lacunar spinel AlMo4S8 (F-43m) / HSE06 / highest spin magnetic moment among all atomic sites 0.230 Bohr magnetons
triclinic CoFeLa2O6 (P-1), +4.5% uniaxial strain parallel to [100] / PBE+U / highest spin magnetic moment among all atomic sites 4.081 Bohr magnetons
LuNi9Hg2 (P4/mbm) / GGA-PBE / highest spin magnetic moment among all atomic sites 0.410 Bohr magnetons
tetragonal manganese dioxide (I4_1/amd) / LDA (remark: not the ground state) / highest spin magnetic moment among all atomic sites 2.929 Bohr magnetons [experiment: MnO2 (rutile, P42/mnm): ordered moment = 2.34 μB (for Mn, neutron scattering)]
monoclinic Mn2GeMoO7 (Cm), (001) plane strained biaxially by -2% / PBE+U / highest spin magnetic moment among all atomic sites 4.564 Bohr magnetons
monoclinic Sn3CoMn2O9 (C2/c) / r²SCAN / highest spin magnetic moment among all atomic sites 4.510 Bohr magnetons
orthorhombic CoAuO3 (Cmcm) / PBE+U / highest spin magnetic moment among all atomic sites 2.720 Bohr magnetons
NaMoV5O15 (Cm) / r²SCAN / highest spin magnetic moment among all atomic sites 0.910 Bohr magnetons